DFT results

In the lab, WSe2 (P63/mmc) shows a smallest direct gap of 1.69 eV (as the energy of the A exciton, extrapolated to 0 K, by reflectance contrast spectroscopy, on a flake 20 nm thick).
Q: What does LDA give for 2H-WSe2 (P63/mmc) (-3% uniaxial strain along [0001])?
A: The computed minimum direct energy gap is 1.551 eV.

Q: What does PBEsol give for Hf2VC3 (I4/mmm)?
A: The crystallographic density Dx is 10.99 g/cm3, the mean NN distance is 2.149 angstrom, the a-axis lattice constant is 3.176 angstrom, the cell length c is 13.30 angstrom and the average of the 6 shortest interatomic distances from the V site is 2.204 angstrom.

Task: estimate the r2SCAN result for PtCu3 (C2/m) (-2.25% biaxial strain in the (100) plane, other dimensions held).
Answer: density of states within about 0.2 eV of the Fermi energy 0.340 states/eV per atom, Fermi-surface average of vF 7.091 10⁵ m/s, energy relative to the unstrained structure 19.91 meV per atom and mean in-plane stress σ∥ (positive = tensile) -11.46 GPa

Task: estimate the PBEsol result for Zr3Ge3N8 (C2).
Answer: effective mass of electrons 0.60 m_e

Q: What does LDA give for NaCl-type CdS (orthorhombic Pmmn starting cell) (remark: doubtful: it includes the strain energy of another functional's geometry)?
A: The ΔE relative to the ZB phase is 55.02 meV per atom.

Q: What does PET-OMat-S (machine-learned potential) give for CeOTe (P3m1) (-1.6% biaxial strain in the (11-20) plane)?
A: The cell volume per atom is 25 Å³/atom.

Q: What does PBEsol give for BAl3Sb2As2 (Amm2)?
A: The cell volume per atom is 23 Å³/atom.

Task: estimate the MACE-MPA-0 (machine-learned potential) result for Mg5ZnO6 (Cm).
Answer: formation energy -2.6 eV per atom

Q: What does r2SCAN give for Rh5B4 (P63/mmc) (at 15 gigapascals)?
A: The computed E_gap is 0.0 eV.

Task: estimate the r2SCAN result for In3Al3P3Sb2As (Aem2) (remark: doubtful: the gap is so narrow that the bands may be inverted).
Answer: effective mass of electrons 0.33 m_e

Q: What does PBEsol give for CdZnSi2S6 (R3) (shear strain of +3.38% between the [11-20] and [1-100] directions)?
A: The mean NN distance is 2.273 angstrom, the d_min(Cd–first shell) is 2.532 angstrom and the longest Cd bond length in the first coordination shell is 2.541 angstrom.

Task: estimate the PW91 result for a 2D sheet of GeP (-1.2% in-plane biaxial strain).
Answer: ionization energy 5.5 eV